In experiments on Co (phase not stated), the saturation moment per atom is 1.71 μB (ground state). Within DFT-r2SCAN, dhcp Co (P6_3/mmc, no. 194) is found to have a magnetic moment of 1.79 μB/atom. Within optB86b-vdW, Fe7Co (Fm-3m, no. 225) is found to have a magnetic moment of 2.45 μB/atom. Within r2SCAN+D3(BJ), CuP2VS6 (P2/c, no. 13) (remark: not the ground state) is found to have a volume of 18.9 Å³/atom. Within DFT-r2SCAN, Fe6NiCo (Cmmm, no. 65) (+6.75% shear strain between [010] and [100]) is found to have a magnetic moment of 2.34 μB/atom. brownmillerite-type Al2Ca2O5 (at 8 GPa) was studied in DFT-HSE06, where its electron effective mass equals 0.49 m_e. V5Ru4Co (P4/mmm) (-2.25% biaxial strain in the (001) plane, other dimensions held) was studied in DFT-PBEsol (remark: doubtful: the average over energy may be far from the value at the Fermi level itself, and can even change the other way), where its density of states within about 0.2 eV of the Fermi level equals 1.294 states/eV per atom. SnAg (P6/mmm, no. 191) was studied in DFT-PBEsol, where its formation energy equals 0.08 eV/atom. Within DFT-HSE06, Sn3ZrSe6Te2 (P3m1, no. 156) is found to have a calculated band gap of 0.00 eV. When CB4Cl6O (R3m) is measured, the volume is 22.69 Å³/atom (292 K, diffraction). Within rev-vdW-DF2, CB4Cl6O (R3m, no. 160) is found to have a volume of 21.0 Å³/atom. YGaI2Cl2 (P-1) (+2% biaxial strain in the (001) plane, other dimensions held) was studied in r2SCAN+rVV10, where its mean distance to the nearest neighbour equals 2.824 Å, its shortest distance from Ga to its first shell of neighbours equals 2.947 Å and its longest distance from Ga to its first shell of neighbours equals 3.315 Å. Cu5Sn2S7 (C2, no. 5) was studied in DFT-HSE06, where its density of states within about 0.4 eV of the Fermi level equals 0.292 states/eV per atom. In the lab, GaAgS2 (I-42d) shows a density of 4.58 g/cm³. GaAgS2 (P3m1, no. 156) was studied in DFT-r2SCAN, where its lattice constant a equals 3.569 Å, its lattice constant c equals 6.846 Å, its density equals 5.316 g/cm³ and its mean distance to the nearest neighbour equals 2.444 Å.